PBEsol run on Co2Pd (I4/mcm) finished: electronic density of states near the Fermi level (within about 0.2 eV) = 1.237 states/eV per atom, spin polarization near EF = -76.86 %, largest local spin magnetic moment μ_spin = 1.893 Bohr magnetons
LDA run on Zn2TeS (P4/mmm) finished: electronic density of states near the Fermi level (within about 0.2 eV) = 0.306 states/eV per atom, Fermi velocity averaged over the Fermi surface = 5.978 10⁵ m/s
PET-OMat-S (machine-learned potential) run on TiTaCo3Al3 (P-4m2) finished: bulk modulus K = 148 GPa
SevenNet-0 (machine-learned potential) run on Ge2SiN4 (P21/m), -3% (001) biaxial strain finished: strain energy per atom = 23.62 meV atom⁻¹, average in-plane normal stress (+ tensile, − compressive) = -11.00 GPa
LDA run on Ti2AlC MAX phase (remark: doubtful: it includes the strain energy of another functional's geometry) finished: enthalpy of formation = -0.76 eV atom⁻¹
HSE06@PBE run on ZrPtS4 (C2/m), +1.5% (100) biaxial strain finished: calculated band gap = 1.06 eV
SevenNet-l3i5 (machine-learned potential) run on MnCoS (P-43m) finished: enthalpy of formation = -0.02 eV atom⁻¹
LDA run on Mg2Co3Pd3C2 (P-4m2) finished: electronic density of states near the Fermi level (within about 0.2 eV) = 0.593 states/eV per atom
PBE run on TaAs (I41md) finished: volume = 17.6 Å³ per atom
PBEsol run on InAlO3 (R3c) finished: volume = 10.3 Å³ per atom
PBE+D3(BJ) run on ε-InSe (P-6m2) finished: calculated minimum direct band gap = 0.315 eV [experiment: band gap 1.31 eV (4 K, near-band-edge photoluminescence peak)]
B3LYP run on Tl3AsS3 (R3m), [0001]–[11-20] shear strain: +4.5% finished: calculated band gap = 1.85 eV
PBEsol run on Sr3HfTiO7 (I4mm) finished: volume = 13.7 Å³ per atom
PBEsol run on Ba2GaTaO6 (Fm-3m) (remark: without LO-TO splitting) finished: ω_max(Γ) = 789 cm⁻¹
PBEsol run on SnO, freestanding sheet finished: ionization energy = 5.52 eV
revPBE run on T2-Mo5B2Si finished: electronic density of states near the Fermi level (within about 0.4 eV) = 0.623 states/eV per atom